Simulation summary

r2SCAN+U run on Ni5HfO4(BO3)2 in Pnma, orthorhombic finished: density = 6.18 g/cm³, energy above competing phases = -2 meV/atom
GGA-PBE run on KMnSe2 in C2/c, monoclinic finished: largest atomic moment = 2.99 μB, magnetisation = 0.00 T, lead of parallel spins over the best other order = -159.5 meV per magnetic atom
r²SCAN run on CeAs5 in P21/m finished: formation energy = -0.54 eV per atom
HSE run on AgZn2InS4 in I-4 finished: theoretical band gap = 2.14 eV; vs lab value: Ag0.5In0.5ZnS2 (alloy): optical gap = 1.95 eV (solid solution of ZnS and AgInS2)
r2SCAN+U+rVV10 run on 4H-BaMnO3 in P63/mmc, hexagonal finished: largest atomic moment = 2.55 μB, magnetisation = 0.00 T, lead of parallel spins over the best other order = -60 meV per magnetic atom; vs lab value: BaMnO3 (P63cm): ordered moment = 1.31 μB (for Mn, at 1.7 K, by neutron diffraction, on a powder)
GGA-PBE run on VCoB in Pnma, orthorhombic finished: magnetic moment = 0.00 μB per atom
r2SCAN+U run on Rb3SrCo4O8 in P-4, tetragonal finished: volume = 15.4 Å³ per atom
r2SCAN+rVV10 run on NaTlTe2 in I-42d finished: density = 5.17 g/cm³, energy above competing phases = 103 meV/atom, cohesive energy = 2.59 eV/atom